Simulation summary

Crystal; Symmetry; System; Functional; Result; experimental value
B2BaRh2; I4/mmm; -; r2SCAN meta-GGA; atomic volume 17.5 A^3/atom; volume = 17.24 Å³/atom (diffraction)
Cl6InLiTl2; I4/m; -; HSE06 hybrid DFT; calculated E_g 4.20 eV; -
Br2Cl4K2Zr; C2/m; -; r2SCAN+rVV10; atomic volume 29.1 A^3/atom; -
TiC/HfO2/SiO2 structure (t_HfO2 = 2.1 nm, t_SiO2 = 0.5 nm) whose cap plane contains 1 Sc, oxygen plane 3 empty site(s), contact plane 4 empty site(s) and second plane 3 N plus 1 O; -; -; PBE; "V_T 0.337 V; log10 gate leakage -4.25 A/cm²; Q_ch/q 6.16 10¹²/cm²; WF_eff 4.54 eV; work of separation (WoS) 8.89 J/m²"; -
double perovskite Ba2ScTaO6; Fm-3m; neutral O vacancy; r2SCAN meta-GGA; ΔM_tot per vacancy 0.00 μB; -
ThCr2Si2-type As2BaNi2; -; (103) surface plane, no spin; r2SCAN+rVV10; vacuum work function 3.62 eV; -
Li2O4PbZn; Pc; -; r2SCAN+rVV10; formation enthalpy -1.61 eV/atom; -
Cd(IO3)2; Cmc21; -; r2SCAN+rVV10; atomic volume 14.7 A^3/atom; Cd(IO3)2 (P212121): volume = 15.86 Å³/atom (diffraction)